| Crystal | Symmetry | System | Method | Remark | ω_max(Γ) [cm⁻¹] | experiment |
|---|---|---|---|---|---|---|
| Co3Pt2 | P-3m1 | - | EAM (force field) | without LO-TO splitting | 315 | - |
| AgW | Pm-3m | under 3 GPa | PBEsol | without LO-TO splitting | 164 | - |
| double perovskite WCdBa2O6 | - | under 12 GPa | PBEsol | without LO-TO splitting | 914 | WCdBa2O6 (Fm-3m) at ambient pressure: highest zone-centre phonon 845 cm⁻¹ (powder, Raman) |
| Be2Zn3S4Se | I-4m2 | - | SevenNet-l3i5+D3(BJ) (machine-learned potential) | without LO-TO splitting | 606 | - |
| In2Rh | Fm-3m | - | PBEsol | without LO-TO splitting | 168 | - |
| gallium vanadate | I41/amd | - | PET-MAD-S 1.6+D3(BJ) (machine-learned potential) | without LO-TO splitting | 997 | - |
| AlFeMnMo | F-43m | - | PBEsol | without LO-TO splitting | 361 | - |
| Hg5ZnSe5Te | Pmm2 | - | Stillinger-Weber (force field) | without LO-TO splitting | 297 | - |
| Cd4Mg3Se7 | R3m | - | PBEsol | without LO-TO splitting | 311 | - |
| ZnMgSSe | R3m | ε_biax = +2% in the (10-10) plane, all other strains zero | PBEsol | without LO-TO splitting | 324 | - |
| Co3Mn | P-6m2 | - | PBEsol | doubtful; without LO-TO splitting | 308 | - |
| Ir2PtNi | Pmm2 | - | MACE-MPA-0 (machine-learned potential) | without LO-TO splitting | 192 | - |